DFT results

| Formula | Space group | System | Functional | Remark | Result | observed |
|---|---|---|---|---|---|---|
| Li2Cu2NCl | #71 | +0.5% equibiaxial strain in (010) | PBE0 | - | calculated minimum vertical band gap 3.434 eV | - |
| barium metastannate | #167 | - | rigid-ion Morse (force field) | - | mean atomic volume 14.0 Å³ per atom | BaSnO3 (Pm-3m): volume = 13.87 Å³/atom (diffraction) |
| PdPtCo2O4 | #12 | - | revPBE | - | DOS within ~0.2 eV of E_F 0.191 states/eV per atom | - |
| SnZnS2 | #99 | P = 2 GPa | PBE+D3(BJ) | doubtful | DOS within ~0.4 eV of E_F 0.201 states/eV per atom | - |
| Sr3Zr3In2N2 | #115 | +1.2% equibiaxial strain in (001) | DFT (PBEsol) | - | unit-cell parameter a 4.832 Å; unit cell dimension c 9.497 Å; volumetric mass density 5.947 g cm⁻³; average nearest-neighbour interatomic distance 2.530 Å; shortest In–neighbor distance in the first coordination shell 3.224 Å; distance from In to its farthest first-shell neighbor 3.559 Å | - |
| IrRu2Ni | #187 | - | PET-OMat-S (machine-learned potential) | - | lowest zone-centre optic mode frequency (negative when imaginary) 122.2 cm^-1 | - |
| HfTi3Si4 | Pmmm | +1.5% biaxial strain in the (001) plane | r2SCAN meta-GGA | - | unit-cell parameter a 3.757 Å; lattice parameter b 4.352 Å; unit cell dimension c 7.548 Å; volumetric mass density 5.846 g cm⁻³; average nearest-neighbour interatomic distance 2.645 Å; shortest Hf–neighbor distance in the first coordination shell 2.708 Å | - |
| vacancy-ordered double perovskite rubidium hexachlorostannate(IV) | - | +3% [110] uniaxial strain | WC | - | calculated electronic band gap 2.44 eV | unstrained Rb2SnCl6 (Fm-3m): optical gap = 4.42 eV (powder, diffuse reflectance) |